Calculated properties

[LAK] Li2VNbO6 [No. 83], with the lattice vectors of Li2TaNbO6: calculated Eg = 0.99 eV
[PBE+U] SbFeO3 [No. 161], FM spin arrangement: calculated Eg = 0.86 eV
[r2SCAN+D3(BJ)-ATM] ordered AlSb0.5As0.5 [No. 115]: calculated Eg = 1.06 eV
[WC] GaAl4P5 [Imm2], at 1.5 GPa: calculated Eg = 1.43 eV
[DFT (PBEsol)] InGaAl2Sb4 [Cm]: calculated Eg = 0.39 eV
[DFT (r2SCAN)] tungsten diselenide (WSe2), freestanding sheet, uniaxial strain of +6% in the sheet plane, transverse to the shortest primitive vector, no Poisson relaxation: calculated Eg = 0.00 eV
[DFT (r2SCAN)] MgMn6Sn6 [No. 191], FM spin arrangement: calculated Eg = 0.00 eV
[GLLB-SC] Hf2TiO6 [I4/mmm], at 4 GPa: calculated Eg = 3.23 eV
[TPSS] CoNiPAs [No. 25]: calculated Eg = 0.00 eV
[GW (G0W0@PBE)] antifluorite lithium selenide, +1.5% equibiaxial strain in (110), other strain components zero: calculated Eg = 4.51 eV
[RPBE] strontium lanthanum gallate (SrLaGaO4) [No. 107]: calculated Eg = 3.50 eV
[DFT (PBEsol)] SrAl2SnO6 [P4/mmm], at 8 GPa: calculated Eg = 0.00 eV
[HSE06@PBE] Bi2OSe2, freestanding sheet, with the lattice vectors of Bi2OS2: calculated Eg = 1.75 eV
[GLLB-SC] ordered PtSe0.25S1.75, freestanding sheet, isotropic in-plane strain of +2%: calculated Eg = 2.46 eV
[DFT (PBEsol)] Mo5TiN6 [No. 164]: calculated Eg = 0.00 eV
[revTPSS] LaH2F [No. 123], with the lattice vectors of YH2F: calculated Eg = 1.69 eV
[hybrid DFT (HSE06)] yttrium scandate (YScO3) [No. 161], with the lattice vectors of YLuO3: calculated Eg = 6.09 eV [observed: YScO3 (phase not stated): band gap 5.8 eV (film, co-sputtered on Ge)]
[rev-vdW-DF2] SnPt2S3Se3 [No. 156]: calculated Eg = 0.20 eV
[DFT (PBEsol)] TiNi4Al [No. 216]: calculated Eg = 0.00 eV
[DFT (r2SCAN)] CoMo3 [No. 166] (remark: not the ground state): calculated Eg = 0.00 eV
[hybrid DFT (HSE06)] ordered Mg0.25Zn0.75Se [No. 156]: calculated Eg = 2.65 eV
[DFT (PBEsol)] HfTi4N5 [I4/m], on the lattice of HfZr4N5: calculated Eg = 0.00 eV
[HSE06@PBE] W3MoS8 [Pmm2], -2.4% biaxial strain in the (010) plane: calculated Eg = 1.39 eV [observed: Mo0.25W0.75S2 (alloy, P63/mmc): band gap 2.27 eV (1 layer, 300 K, scanning tunnelling spectroscopy)]
[hybrid DFT (HSE06)] potassium bromide (KBr) [No. 225], with the lattice vectors of RbBr: calculated Eg = 5.21 eV [observed: unstrained KBr (rock salt, Fm-3m): band gap 7.4 eV (mostly low-temperature values)]
[DFT (PBE)] VTaCSi [No. 160], +2.4% equibiaxial strain in (0001), other strain components zero: calculated Eg = 0.00 eV
[HSE06@PBE] wurtzite beryllium oxide, (0001) plane strained biaxially by +0.5%: calculated Eg = 9.39 eV [observed: unstrained BeO (P63mc): band gap 10.6 eV]
[LAK] AgCu2 [No. 164]: calculated Eg = 0.00 eV
[DFT (LDA)] NbMoCSi [No. 156], with the lattice vectors of WMoCSi: calculated Eg = 0.00 eV
[rVV10] InSb3Se3Te3, freestanding sheet, with the lattice vectors of BiSb3Se3Te3: calculated Eg = 0.42 eV
[PBE0@PBE] GeSn3S5Se3 [No. 6], +1.6% equibiaxial strain in (001), other strain components zero: calculated Eg = 1.81 eV
[PBE0] rutile TiO2 [P42/mnm]: calculated Eg = 4.09 eV [observed: band gap 3.0 eV (rutile)]
[PBE+D3(BJ)] As8Te9 [No. 166], -1.5% equibiaxial strain in (0001), other strain components zero: calculated Eg = 0.00 eV